First-principles data

Task: estimate the PBE result for HfO2 [P42/nmc] (-0.5% uniaxial strain along [001]).
Answer: calculated E$_{g}$^dir 4.749 eV
As measured, unstrained HfO2 (phase not stated) has a smallest direct gap of 5.9 eV.

Q: What does GW (G₀W₀@PBE) give for MoSSe [#187] ((0001)-plane biaxial strain: -1.6%) (remark: doubtful)?
A: The calculated E$_{g}$^dir is 1.453 eV.

Task: estimate the HSE06@PBE result for rock-salt SrO [Fm-3m].
Answer: calculated E$_{g}$^dir 5.127 eV
Measurements on SrO (Fm-3m) find a smallest direct gap of 5.79 eV (at X, at an unstated temperature, by optical measurements, on a single crystal).

Task: estimate the HSE06@PBE result for ZnCd$_{5}$S$_{3}$Se$_{3}$ [#156] ((0001)-plane biaxial strain: -1%).
Answer: calculated E$_{g}$^dir 1.449 eV